Calculations on cubic MnRh2Al(110) (space group Fm-3m) (slab thickness = 4.2 Å) with r2SCAN+SOC yield a work function of 4.7 eV.
With r2SCAN, we obtain for LaAg2CdIn (space group P4/mmm) a density of 7.856 g/cm³, a mean distance to the nearest neighbour of 2.905 Å, a lattice constant a of 4.735 Å, a lattice constant c of 10.97 Å and a mean distance from Cd to its 5 nearest neighbours of 2.736 Å.
With PBEsol, we obtain for tetragonal IrPd2Zn5(100) (space group I4/mmm) (slab thickness = 7.8 Å) a work function of 4.6 eV.
When SnO2 (Pbcn) is measured, the band gap is 3.74 eV (film, optical transmission). With r2SCAN, we obtain for Cu substituting for Sn in alpha-PbO2-type SnO2 (space group Pbcn) (1 in 16) (remark: doubtful) a computed widest gap near the Fermi level of 0.975 eV.
With r2SCANh, we obtain for a neutral aluminum monovacancy in monoclinic LaAlTa2O8 (space group Cm) (48-atom supercell) a computed widest gap near the Fermi level of 2.667 eV, a computed gap between filled and empty levels of 2.127 eV, a net spin moment of the cell of 1 μB and a largest spin moment on one atom of 0.795 μB.
With AM05, we obtain for a strontium dopant on a calcium site in tetragonal Ca2LaAgF8 (space group I4/mmm) (sublattice concentration 1/4) (remark: doubtful: it includes the strain energy of another functional's geometry) a substitution energy of 0.0 eV.
With PBEsol, we obtain for monoclinic ordered Zn1.5Cd0.5TaN3 (space group C2) a formation energy of -0.4 eV/atom.
With rev-vdW-DF2, we obtain for a tantalum dopant on a bismuth site (site 1 of 3) in nevskite (BiSe) (space group P-3m1) (sublattice concentration 1/18) (remark: doubtful: the moment doesn't fit the electron count, so bands are partly filled on this k-mesh) a net spin moment of the cell of 1.752 μB and a largest spin moment on one atom of 0.797 μB.
With r2SCAN+D3(BJ)-ATM, we obtain for orthorhombic ZrAuGa(010) (space group Pnma) (slab thickness = 8.0 Å) a density of states within about 0.2 eV of the Fermi level of 0.856 states/eV per atom.
With r2SCAN+D3(BJ), we obtain for a neutral oxygen monovacancy (site 4 of 6) in a sheet of HBiSe2O6 (30-atom supercell) (remark: doubtful) an ionization energy of 5.2 eV.
Calculations on the (100) surface of Ga2AlP3 (space group C2) (17.3 Å film) with r2SCAN yield a surface energy of 1.0 J/m2.
Calculations on a neutral Ge vacancy in Ca3AuIn3Ge2 (space group P31m) (27-atom cell) with PBEsol yield a density of states within about 0.4 eV of the Fermi level of 0.274 states/eV per atom.
With PBEsol, we obtain for tetragonal V4MoMn5 (space group P4/mmm) a bulk modulus of 269 GPa.
Calculations on YLuO3 (space group R-3) with MACE-MPA-0 (machine-learned potential) yield a formation energy of -3.7 eV/atom.
Calculations on a zinc dopant on an indium site in monoclinic InGaAlN3 (space group Cc) (sublattice concentration 1/6) with HSE06 (remark: doubtful: it includes the strain energy of another functional's geometry) yield a substitution energy of 2.1 eV.
Calculations on a neutral aluminum monovacancy in orthorhombic ordered Ga0.75Al0.25P0.5Sb0.5 (space group Amm2) (32-atom supercell) with LDA yield a computed gap between filled and empty levels of 0.000 eV.
Calculations on rhombohedral Ru5Co2 (space group R-3m) with r2SCAN yield a net magnetic moment of 0.6 μB/atom.
Calculations on tetragonal ordered Ba0.25Sr0.75S(110) (space group P4/mmm) (slab thickness = 15.2 Å) with r2SCAN yield a computed smallest direct gap of 2.705 eV.
Calculations on P substituting for Sn (site 1 of 2) in CsRbMgSn (space group Amm2) (1 in 8) with PBEsol (remark: doubtful) yield a substitution energy of -0.4 eV.
Calculations on a neutral zirconium monovacancy in tetragonal ordered Zr0.5Ti0.5Fe (space group P4/mmm) (32-atom supercell, referenced to the pure elements) with r2SCAN yield a formation energy of 3.0 eV.
Calculations on I substituting for S in In5Te2Se2S (space group R3m) (1 in 4) with HSE06 yield a density of states within about 0.4 eV of the Fermi level of 0.262 states/eV per atom.
With r2SCAN+rVV10, we obtain for WCoPt (space group Imm2) a density of states within about 0.2 eV of the Fermi level of 0.711 states/eV per atom and a mean Fermi velocity of 4.324 10⁵ m/s.
Calculations on hexagonal V2NAs (space group P63/mmc) with PBEsol yield a formation energy of -0.9 eV/atom.
Calculations on an indium dopant on a tin site in tetragonal Pd9Ag2Sn (space group P4/mmm) (sublattice concentration 1/4) with BEEF-vdW yield a density of states within about 0.4 eV of the Fermi level of 0.915 states/eV per atom.
With r2SCAN+D3(BJ), we obtain for Se substituting for S (site 6 of 6) in HfTiPtS6 (space group P3m1) (1 in 24) a lattice constant a of 3.537 Å, a lattice constant c of 16.83 Å, a mean distance from the doped site to its 3 nearest neighbours of 2.640 Å and a change in volume per atom of 0.551 %.
Calculations on the (010) surface of Ba2Cu2HfS5 (space group C2/m) (3.9 Å film) with HSE06 yield a computed band gap of 2.9 eV.
With r2SCAN+SOC, we obtain for rhombohedral ordered Ta0.5Nb0.5C(11-20) (space group R3m) (slab thickness = 4.6 Å) (remark: doubtful: it includes the strain energy of another functional's geometry) a surface energy of 3.5 J/m2.
Calculations on Ba2MgF6 (space group I4/mmm) with r2SCAN+SOC (remark: doubtful: it includes the strain energy of another functional's geometry) yield a formation energy of -4.1 eV/atom.
Calculations on Bi substituting for Ru in Ba3ZrRu2O9 (space group P63/mmc) (1 in 4) with r2SCAN yield a lattice constant a of 5.848 Å, a lattice constant c of 14.84 Å, a mean distance from the doped site to its 6 nearest neighbours of 2.230 Å and a change in volume per atom of 5.578 %.
With r2SCAN, we obtain for hexagonal LaMn3Ge2 (space group P63/mmc) a net magnetic moment of 1.8 μB/atom.
Calculations on monoclinic CsH4AlO2F4 (space group C2/c) with HSE12 yield a computed widest gap near the Fermi level of 9.160 eV and a computed gap between filled and empty levels of 9.160 eV.
Calculations on a neutral platinum-on-gold antisite defect in tetragonal BaMg2PtAu (space group I4mm) (25-atom supercell, referenced to the pure elements) with HSE06 (remark: doubtful: it includes the strain energy of another functional's geometry) yield a formation energy of -0.6 eV.